First-principles data

| formula | space group | system | functional | remark | highest zone-center phonon [cm⁻¹] | experimental value |
|---|---|---|---|---|---|---|
| TaWN2 | Pmm2 | +1% biaxial strain in the (010) plane | DFT-PBE | without LO-TO splitting | 571 | - |
| HfO6Sr2Zr | I4/m, #87 | - | SevenNet-0 (machine-learned potential) | without LO-TO splitting | 785 | - |
| cubic aluminum antimonide | - | 1.5 GPa | DFT (LDA) | without LO-TO splitting | 331 | AlSb (F-43m) at ambient pressure: highest zone-centre phonon = 319 cm⁻¹ (infrared reststrahlen reflectivity) |
| InLi2Pd | F-43m, #216 | lattice parameters set to Li2PdAl values | DFT-PBE | without LO-TO splitting | 434 | - |
| AlP | F-43m | on the lattice of AlAs | DFT-r2SCAN | without LO-TO splitting | 385 | unstrained AlP (zincblende, F-43m): zone-centre TO phonon = 439.4 cm⁻¹ (single crystal) |
| Ag3In | P-3m1, #164 | -1.2% biaxial strain parallel to (0001) | DFT-r2SCAN | without LO-TO splitting | 160 | - |
| CoPd2RuSi8 | P4mm, #99 | - | MACE-MPA-0 (machine-learned potential) | without LO-TO splitting | 350 | - |
| AlAsInSb | Pmm2, #25 | - | DFT-r2SCAN | without LO-TO splitting | 329 | - |